First-principles data

When a two-dimensional (2D) nanosheet of SnTaZr2Se8 [No. 6] (2 layers) is calculated with HISS, the calculated energy gap is 0.00 eV.

We ran HSE06 on Ni4Mn4Pd4CoFe3 [No. 10] and found that its calculated energy gap is 0.00 eV.

We ran PBEsol on Zr6TiV3Ag2 [I4mm] (remark: doubtful) and found that its calculated energy gap is 0.00 eV.

When a (1 1 0)-oriented PtTiGe2 surface [No. 26] (8.9 Å film) is calculated with r2SCAN, the calculated energy gap is 0.00 eV.

When a (1 0 0)-oriented WYN3 surface [No. 40] (5.6 Å film) is calculated with HSEsol, the calculated energy gap is 2.62 eV.

We ran HSE06 on strontium zincate [No. 166] and found that its calculated energy gap is 3.80 eV. Experiment gives SrZnO2 (Pnma) a band gap of 3.95 eV (nanostructure, optical absorption edge).

We ran rev-vdW-DF2 on a (1 1 0)-oriented RhIrTi4 surface [No. 123] (8.6 Å film) and found that its calculated energy gap is 0.00 eV.

We ran PBEsol on Ti6CuTeSe [P-6] and found that its calculated energy gap is 0.00 eV.

We ran sX-LDA on a (100) surface slab of TlHF2 (about 9 Å thick (on the ordered crystal's own axes), with Cl for the outermost F) and found that its calculated energy gap is 3.24 eV.

We ran r2SCAN on a (11-20)-oriented WRbCl6 surface [No. 166] (14.2 Å film) and found that its calculated energy gap is 0.00 eV.

We ran LDA on a (1 0 0)-oriented Y3CBi surface [No. 127] (6.9 Å film) and found that its calculated energy gap is 0.00 eV.

When the (110) surface of Nb2Al3 [C2/m] (9.7 Å film) is calculated with optB86b-vdW, the calculated energy gap is 0.00 eV.

When GaInFeSe4 [No. 82] is calculated with PBEsol+DMFT, the calculated energy gap is 0.26 eV.

When the (110) surface of CrCuAl [P4/nmm] (8.3 Å film) is calculated with PBEsol, the calculated energy gap is 0.00 eV.

When BaMg2AsBi [No. 8] is calculated with r2SCANh, the calculated energy gap is 1.36 eV.

We ran HSE06+D3 on a two-dimensional (2D) nanosheet of ordered PtS0.75Se1.25 [No. 6] (1 layer) and found that its calculated energy gap is 2.09 eV.